Calculated properties

Compound & Space group & lab value & Theory & Bulk modulus [GPa] \\
\hline
Be2 C3 W2 & P6_3/mmc, No. 194 & - & r2SCAN & 326 \\
Co2 Fe1 Ga4 & P4/mmm, No. 123 & - & r2SCAN & 124 \\
F6 Fe1 Mo1 & P2/c, No. 13 & - & r2SCAN+U & 28 \\
HfTi7MnB18 & R3m & - & r2SCAN & 247 \\
Sb2 Sr4 Te1 & I-42d, No. 122 & - & r2SCAN+rVV10 & 36 \\
FeTaO4 (iron(III) tantalate) & Pmc2_1, No. 26 & - & r2SCAN & 167 \\
Cu1 S2 Y1 & P2_1/c, No. 14 & - & r2SCAN & 87 \\
Al2 B1 La1 Mn2 & P4/mmm, No. 123 & - & r2SCAN & 91 \\
NiSi (nickel monosilicide) & C2/m, No. 12 & NiSi (Pnma): bulk modulus 165 GPa (powder, 300 K, synchrotron X-ray diffraction in a diamond anvil cell) & r2SCAN & 194 \\
Al1 Be1 Mg1 N4 Nb1 & Pc, No. 7 & - & r2SCAN & 169 \\
Cu5 Ga3 & Pmm2, No. 25 & - & PBEsol & 135 \\
Al3 Cu8 Sn1 Ti4 & Pm-3m, No. 221 & - & r2SCAN & 146 \\